Simulation summary

PBEsol gives orthorhombic ordered Zr<sub>0.25</sub>Hf<sub>0.75</sub>O<sub>2</sub> (C222) (+1% (010) biaxial strain) a unit-cell parameter a of 5.684 angstrom, a length of lattice vector b of 10.38 angstrom, a c-axis length of 5.685 angstrom, a crystal density of 7.471 g/cm^3, a ⟨d<sub>NN</sub>⟩ of 2.063 angstrom and a minimum distance from O to its nearest neighbors of 2.059 angstrom.
PBEsol predicts that orthorhombic Ag<sub>2</sub>NiPd (Pmmm) (+1.6% (010) biaxial strain) has an atomic volume of 14.7 A^3/atom.
r2SCAN gives orthorhombic OSn (Cmce) a reciprocal of the direction-averaged inverse hole effective mass of 0.737 m0.
PBE gives Sr2HfZrO6 (P4/mmm) a crystal density of 6.254 g/cm^3, a ⟨d<sub>NN</sub>⟩ of 2.245 angstrom, a unit-cell parameter a of 5.879 angstrom, a c-axis length of 4.156 angstrom and a ⟨d<sub>NN</sub>⟩ (Sr site, 12-fold coordination) of 2.939 angstrom.
optB88-vdW predicts that TiMoCo4 (F-43m) (+0.5% uniaxial strain along [111]) has a density of electronic states g(E) within roughly 0.2 eV on either side of the Fermi level of 1.755 states/eV per atom.
PET-OMAD-S (machine-learned potential) predicts that orthorhombic Al<sub>8</sub>BaNa (Cmmm) has a minimum optical phonon frequency ω<sub>min</sub> at the Γ point (imaginary modes negative) of 71.75 1/cm.
PBE gives monoclinic NiPd<sub>2</sub>PtSi<sub>4</sub> (Pm) (-2.4% (001) biaxial strain, out-of-plane dimension fixed) a density of electronic states g(E) within roughly 0.2 eV on either side of the Fermi level of 0.278 states/eV per atom, a total energy per atom referenced to zero strain of 19.93 meV atom⁻¹ and an average in-plane stress (σ<sub>xx</sub> + σ<sub>yy</sub>)/2 (tensile > 0) of -9.745 GPa.
LDA predicts that cubic Co (Fm-3m) has an atomic volume of 10.0 A^3/atom. In the lab, Co (Fm-3m) shows a volume of 11.13 Å³/atom (diffraction).